Calculated properties

compound	symmetry	system	measured	theory	result
ScRuRh2B	No. 123	-	-	r2SCAN	a-axis length 4.071 Å; length of lattice vector c 4.130 Å; calculated density 8.800 g/cm3; average distance from each atom to its closest neighbor 2.210 Å
CdLa3O	Pm-3m	-	-	r2SCAN	a-axis length 5.084 Å; calculated density 6.890 g/cm3; average distance from each atom to its closest neighbor 2.752 Å; minimum distance from La to its nearest neighbors 2.542 Å; d_max from La to its first coordination shell 2.542 Å
Cd5HgSe4Te2	No. 156	uniaxially strained by +4.5% along [11-20]	-	r2SCAN	a-axis length 4.419 Å; length of lattice vector c 21.54 Å; calculated density 5.890 g/cm3; average distance from each atom to its closest neighbor 2.686 Å; minimum distance from Cd to its nearest neighbors 2.658 Å; d_max from Cd to its first coordination shell 2.842 Å
Ag3SiF7	No. 8	+1.5% (100) biaxial strain	-	PBEsol	a-axis length 8.486 Å; b-axis length 7.185 Å; length of lattice vector c 5.884 Å; calculated density 5.258 g/cm3; average distance from each atom to its closest neighbor 1.877 Å; minimum distance from F to its nearest neighbors 1.685 Å
In4AlGaP2As4	No. 8	-	-	HSE06	a-axis length 21.70 Å; b-axis length 4.169 Å; length of lattice vector c 7.220 Å; calculated density 4.947 g/cm3; average distance from each atom to its closest neighbor 2.513 Å; conventional unit cell angle β 109.4 deg
Ir5ZnAl4	P4/mmm	-	-	r2SCAN	a-axis length 2.991 Å; length of lattice vector c 14.98 Å; calculated density 14.05 g/cm3; average distance from each atom to its closest neighbor 2.568 Å
K2NiSe2	No. 71	-	-	HSE06	a-axis length 3.580 Å; b-axis length 7.446 Å; length of lattice vector c 9.731 Å; calculated density 3.775 g/cm3; average distance from each atom to its closest neighbor 2.768 Å; average distance from Ni to its 4 nearest neighbors 2.370 Å
Ga3Ge	No. 225	-	-	r2SCAN	a-axis length 6.665 Å; calculated density 6.321 g/cm3; average distance from each atom to its closest neighbor 2.886 Å
TiSi2C3	No. 156	-	-	r2SCAN	a-axis length 3.152 Å; length of lattice vector c 15.66 Å; calculated density 3.451 g/cm3; average distance from each atom to its closest neighbor 1.916 Å
ScNbO4	No. 12	-	-	HSE06	a-axis length 12.85 Å; b-axis length 3.890 Å; length of lattice vector c 6.830 Å; calculated density 4.107 g/cm3; average distance from each atom to its closest neighbor 1.922 Å; conventional unit cell angle β 107.0 deg
CsRbNaAlH6	No. 216	-	-	r2SCAN	a-axis length 8.444 Å; calculated density 3.027 g/cm3; average distance from each atom to its closest neighbor 2.094 Å; minimum distance from Al to its nearest neighbors 1.786 Å; d_max from Al to its first coordination shell 1.786 Å
6H-SiC	No. 186	+1% (11-20) biaxial strain	SiC (6H, P63mc): density 3.22 g/cm³ (ceramic, commercial pressure-densified, proprietary additives); unstrained SiC (6H polytype, P63mc): a = 3.081, c = 15.121 Å (single crystal, 300 K, single-crystal XRD)	r2SCAN	a-axis length 3.099 Å; length of lattice vector c 15.26 Å; calculated density 3.168 g/cm3; average distance from each atom to its closest neighbor 1.891 Å; minimum distance from Si to its nearest neighbors 1.890 Å; d_max from Si to its first coordination shell 1.910 Å
LaHg3Al	No. 107	+1% (001) biaxial strain	-	r2SCAN	a-axis length 4.678 Å; length of lattice vector c 11.13 Å; calculated density 10.46 g/cm3; average distance from each atom to its closest neighbor 2.783 Å; minimum distance from La to its nearest neighbors 3.505 Å; d_max from La to its first coordination shell 3.724 Å
HfAuCuZn	No. 216	-	-	r2SCAN	a-axis length 6.351 Å; calculated density 13.08 g/cm3; average distance from each atom to its closest neighbor 2.750 Å
PbSO	No. 18	-	-	r²SCAN+rVV10	a-axis length 4.806 Å; b-axis length 5.932 Å; length of lattice vector c 8.739 Å; calculated density 6.805 g/cm3; average distance from each atom to its closest neighbor 2.110 Å
LaRh2NiB	No. 123	-	-	r2SCAN	a-axis length 4.262 Å; length of lattice vector c 4.080 Å; calculated density 9.279 g/cm3; average distance from each atom to its closest neighbor 2.259 Å; average distance from Ni to its 2 nearest neighbors 2.040 Å
RbNaMgO2	No. 15	at 5 gigapascals	-	r2SCAN	a-axis length 6.570 Å; b-axis length 9.834 Å; length of lattice vector c 5.388 Å; calculated density 3.724 g/cm3; average distance from each atom to its closest neighbor 2.184 Å; minimum distance from Mg to its nearest neighbors 1.947 Å
Hf4ZrS9Te	No. 156	uniaxially strained by +1.5% along [11-20]	-	r²SCAN+D3(BJ)	a-axis length 3.672 Å; length of lattice vector c 29.81 Å; calculated density 5.776 g/cm3; average distance from each atom to its closest neighbor 2.563 Å; minimum distance from Te to its nearest neighbors 2.859 Å; d_max from Te to its first coordination shell 2.873 Å
In2AlGaB2P6	P1	-	-	r2SCAN	a-axis length 6.484 Å; b-axis length 6.487 Å; length of lattice vector c 6.549 Å; calculated density 3.969 g/cm3; average distance from each atom to its closest neighbor 2.152 Å
PbSnSeS	No. 25	+1% (100) biaxial strain	-	r2SCAN	a-axis length 4.183 Å; b-axis length 6.081 Å; length of lattice vector c 8.735 Å; calculated density 6.531 g/cm3; average distance from each atom to its closest neighbor 2.870 Å; minimum distance from Sn to its nearest neighbors 2.717 Å
NbW4Mo	No. 156	-	-	r2SCAN	a-axis length 4.506 Å; length of lattice vector c 5.511 Å; calculated density 15.84 g/cm3; average distance from each atom to its closest neighbor 2.745 Å
SrPbSn2O6	R3	-1.6% uniaxial strain along [0001]	-	r2SCAN	a-axis length 5.597 Å; length of lattice vector c 16.59 Å; calculated density 6.953 g/cm3; average distance from each atom to its closest neighbor 2.136 Å; minimum distance from Pb to its nearest neighbors 2.372 Å; d_max from Pb to its first coordination shell 2.372 Å
Rb2N2F	C2/m	-	-	r2SCAN	a-axis length 7.322 Å; b-axis length 3.997 Å; length of lattice vector c 7.943 Å; calculated density 3.364 g/cm3; average distance from each atom to its closest neighbor 2.154 Å; average distance from Rb to its 8 nearest neighbors 2.978 Å
TaIr5	No. 10	-	-	r2SCAN	a-axis length 3.885 Å; b-axis length 3.892 Å; length of lattice vector c 6.133 Å; calculated density 21.56 g/cm3; average distance from each atom to its closest neighbor 2.711 Å; average distance from Ta to its 12 nearest neighbors 2.740 Å